First-principles data

Calculations on As4Ba4BeHg (C2/m) with r²SCAN+rVV10 yield a theoretical energy band gap of 0.60 eV.
With PBE, we obtain for HfNiZr (P42/mcm) a theoretical energy band gap of 0.00 eV.
Calculations on NbO4Sc (I-4m2) with HSE06 yield a theoretical energy band gap of 3.56 eV. Measurements on NbO4Sc (monoclinic wolframite-type, P2/c) find a band gap of 4.8 eV (powder, UV-vis diffuse reflectance).
Calculations on LiSe2U (R-3m) with HSE06 yield a theoretical energy band gap of 0.09 eV.
With HSE06, we obtain for AlAs5Ga4 (I-4) a theoretical energy band gap of 1.66 eV. In the lab, Al0.2Ga0.8As (alloy, F-43m) shows a band gap of 1.7 eV (film, host layers of quantum well solar cell).
Calculations on LaLuSe3 (Pnma) with HSE06 yield a theoretical energy band gap of 0.99 eV.
Calculations on Na2TcF6 (P42/mnm) with HSE06 yield a theoretical energy band gap of 4.40 eV.
Calculations on AcCs2I6Na (Pmc21) with r²SCAN+rVV10 yield a theoretical energy band gap of 3.01 eV.
With r²SCAN+rVV10, we obtain for Br4RaRb2 (I-42d) a theoretical energy band gap of 4.81 eV.
Calculations on Na3O3PbRb (P21) with HSE06 yield a theoretical energy band gap of 3.10 eV.
With HSE06, we obtain for CdNa2SnTe4 (I-4) a theoretical energy band gap of 1.92 eV.
With r²SCAN+rVV10, we obtain for I4Na2Pd (P21/m) (without spin polarization) a theoretical energy band gap of 0.94 eV.
With r²SCAN+rVV10, we obtain for Cl6Li2Ru3Zr6 (R-3) a theoretical energy band gap of 0.00 eV.
With HSE06, we obtain for CdMg4S5 (I4/m) a theoretical energy band gap of 3.02 eV.
Calculations on AlH6LiMg (P321) with an optimally tuned hybrid yield a theoretical energy band gap of 5.97 eV.
Calculations on NaLuHf2O6 (Pmn21) with G0W0 with spin-orbit coupling yield a theoretical energy band gap of 7.00 eV.
Calculations on AlCuY (P-62m) with PBE yield a theoretical energy band gap of 0.00 eV.
Calculations on Cl4CsGa (I41/a) with HSE06 yield a theoretical energy band gap of 5.85 eV.
With r²SCAN+rVV10, we obtain for F6RbV (R-3m) a theoretical energy band gap of 3.43 eV.
With r2SCAN, we obtain for HNaO (I41md) a theoretical energy band gap of 4.04 eV.
With HSE06, we obtain for R-Nb2O5 (C2/m) a theoretical energy band gap of 3.69 eV. Experimentally, Nb2O5 (phase not stated) has a band gap of 3.4 eV (approximate).
With HSE06, we obtain for AlLi4Mg2Si (R-3m) a theoretical energy band gap of 0.00 eV.
With PBE0, we obtain for Cr2HgO4 (Fd-3m) a theoretical energy band gap of 3.18 eV.
Calculations on AgCrK2Te2 (Pccm) with r2SCAN yield a theoretical energy band gap of 0.68 eV.